Task: estimate the r2SCAN result for monoclinic CdAg2SiS3Se (Cm, #8).
Answer: harmonic mean of the directional hole effective masses 1.053 mₑ

Task: estimate the PBEsol result for hexagonal Ag3B (P6_322, #182).
Answer: density of states N(E) averaged over approximately EF ± 0.2 eV 0.152 states/eV per atom

Q: What does r2SCAN give for tetragonal Sn2Rh2Sr (I4/mmm, #139)?
A: The mass per unit volume is 7.771 g cm⁻³, the mean nearest-neighbour (NN) spacing is 2.778 Å, the lattice parameter along the a axis is 4.442 Å, the cell parameter along the c axis is 11.50 Å and the ⟨dNN⟩ (Rh site, 4-fold coordination) is 2.600 Å.

Task: estimate the HSEsol result for rhombohedral Al4InN2Sb3 (R3m, #160) (remark: doubtful).
Answer: density of states N(E) averaged over approximately EF ± 0.2 eV 0.138 states/eV per atom

Task: estimate the PBEsol result for ilmenite-type ZnGeO3 (R-3) (+1.5% biaxial strain in the (11-20) plane) (remark: without LO-TO splitting).
Answer: highest optical phonon frequency at Γ 673 1/cm

Task: estimate the PBEsol result for GaPV2O8 (C2/m) (on the lattice of AlGaV2O8) (remark: without LO-TO splitting).
Answer: highest optical phonon frequency at Γ 853 1/cm

Q: What does HSE06 give for orthorhombic HfGeO4 (Pmn2_1, #31)?
A: The calculated minimum vertical band gap is 3.970 eV.

Task: estimate the r2SCAN result for trigonal Au2Pt2Mo (P-3m1, #164) (+1% uniaxial strain along [1-100]).
Answer: mean strain normal to the load axis -0.420 %

Q: What does MN12-SX give for tetragonal VAsO5 (P4/nmm, #129)?
A: The calculated electronic band gap is 3.8 eV.

Experimentally, Ni2V (Immm) has a volume of 11.57 Å³/atom (diffraction).
Q: What does PBEsol give for MoPt2-type Ni2V?
A: The average volume per atom is 11 Å3/atom.

As measured, TaGe2 (P6222) has a volume of 15.79 Å³/atom (diffraction).
Task: estimate the HSE12s result for CrSi2-type TaGe2.
Answer: average volume per atom 16 Å3/atom

Q: What does HSEsol give for monoclinic Sn5PbTe6 (C2/m, #12)?
A: The calculated electronic band gap is 0.2 eV.